When AgCrP2S6 (P2/c) is calculated with DFT (LDA) (remark: not the ground state), the magnetic moment is 0.30 μB per atom.

We ran DSH+SOC on C12H14N2O2Se4 (P2_1/c) (constrained to the C12H14N2O2S4 lattice) and found that its calculated band gap is 2.62 eV.

When Ag3AuK4S8Zr2 (C2) (uniaxial ε_[001] = +1.6%, ε⊥ = 0) is calculated with DFT-PBEsol (remark: doubtful), the harmonic average of the effective mass of holes over crystal directions is 0.759 m_0.

When Fe6Mn3Ni2Pd (P4/mmm) is calculated with SevenNet-0 (machine-learned potential), the bulk elastic modulus is 226 GPa.

When C22H19NOSe (P1) (at 2 GPa) is calculated with r2SCAN+D3(BJ) (remark: doubtful: two programs disagree under rVV10), the volumetric strain is -11.08 %.

We ran DFT-r2SCAN on Al5TiW2 (P4/mmm) and found that its volume is 15.1 Å³/atom.

When Ge3MoV4 (I4/mcm) is calculated with DFT-PBEsol, the volume is 13.8 Å³/atom.

When TaV5 (P-62m) is calculated with RPA@r2SCAN, the heat of formation is 0.28 eV per atom.

When Ni7W (Fm-3m) is calculated with DFT-PBEsol, the volume is 11.0 Å³/atom.

When Pt6TiY (P4/mmm) (under +3.38% shear between [110] and [001]) is calculated with v2-sregTM, the calculated band gap is 0.00 eV.

When F6MoP (R-3) is calculated with mBJ, the conduction-band effective mass is 0.91 m_0.

When AuClI2K4 (P-1) is calculated with DFT-HSE06, the calculated band gap is 3.56 eV.

When ordered V2NbMo0.5W0.5Se8 (Amm2) is calculated with r2SCAN+rVV10, the volume is 21.0 Å³/atom.

We ran MACE-MPA-0 (machine-learned potential) on AuCoPd4Sn6 (P-3m1) and found that its heat of formation is -0.37 eV per atom.

We ran DFT-r2SCAN on Ag2ZnSiSe2Te2 (C2) (+1% uniaxial strain along [100]) and found that its volume is 26.9 Å³/atom.

When SiC2N4 (Pn-3m) (+3% biaxial strain in the (001) plane) is calculated with DFT-r2SCAN, the energy difference ΔE with respect to the unstrained lattice is -0.957 meV/atom and the mean in-plane stress (negative in compression) is -0.353 GPa.

We ran DFT-HSE06 on CuGeSr (P6_3/mmc) and found that its electronic density of states near the Fermi level (within about 0.2 eV) is 0.466 states/eV per atom, its Voigt–Reuss–Hill shear modulus is 10.62 GPa, its Young's modulus (Voigt–Reuss–Hill average) is 29.88 GPa, its elastic stiffness c11 is 79.31 GPa, its elastic stiffness c12 is 78.61 GPa and its elastic stiffness c13 is 21.37 GPa.

When H2OSe (Pca2_1) is calculated with r2SCAN+D3(BJ), the heat of formation is -0.41 eV per atom.

We ran DFT (LDA) on NaCl-type mercury(II) oxide and found that its volume is 13.6 Å³/atom. Experimentally, HgO (Imm2) has a volume of 16.13 Å³/atom (diffraction).

We ran TM on FeIr2PdTi2Zn2 (P-4m2) (remark: doubtful: the cell isn't fully relaxed) and found that its volume is 13.6 Å³/atom.

When PdPt7 (Fm-3m) is calculated with optB86b-vdW, the electronic density of states near the Fermi level (within about 0.2 eV) is 1.906 states/eV per atom.

We ran DFT-r2SCAN on ordered PbNb0.5Ta0.5O3 (P4/mmm) (pressurized to 12 GPa) and found that its volumetric strain is -5.234 %.

We ran HSE06+D3 on C6H16CoN10O8 (P-1) and found that its calculated band gap is 5.02 eV.

When C2H4P4 (Cc) (pressurized to 3 GPa) is calculated with r2SCAN+D3(BJ), the volume is 13.2 Å³/atom.

When Rb2HfClBr5 (I4mm) is calculated with DFT-PBEsol, the volume is 32.5 Å³/atom.

When Hf2N2Se (P-3m1) is calculated with DFT-r2SCAN, the strong-absorption edge at α = 10 × 10⁴ cm⁻¹ is 3.024 eV, the optical reflectance for 589 nm light is 27.47 %, the refractive index at a wavelength of 589 nm is 3.203, the imaginary refractive index (589 nm) is 0.001, the refractive index at a wavelength of 193 nm is 2.480 and the imaginary refractive index (193 nm) is 2.093.

We ran GW (G₀W₀@r2SCAN) on AlAsSSe3 (P1) and found that its calculated lowest direct band-gap energy E_dir is 2.650 eV.

When AsAuSr (P-6m2) is calculated with DFT-HSE06, the elastic stiffness c33 is 88.48 GPa, the elastic stiffness c44 is 22.95 GPa, the Poisson's ratio (Hill) is 0.272, the polycrystalline longitudinal elastic wave velocity vl is 3.619 km/s, the polycrystalline shear wave velocity is 2.024 km/s and the θD from elastic constants is 229.1 K.

When Al3NbRu3Ti (Pmm2) is calculated with DFT-HSE06, the calculated band gap is 0.00 eV.

When ordered LuSc1.5Ga0.5N3 (Pm) is calculated with DFT-r2SCAN, the harmonic average of the effective mass of holes over crystal directions is 0.378 m_0.

When BeGeTe4Tl2 (Fmm2) is calculated with Hartree-Fock (remark: doubtful: it includes the strain energy of another functional's geometry), the energy difference ΔE with respect to the I-42m arrangement having 100% dissimilar-atom pairs is 40.20 meV/atom.

When Mg2Cd3Se4Te (Imm2) is calculated with DFT-HSE06, the heat of formation is -0.95 eV per atom.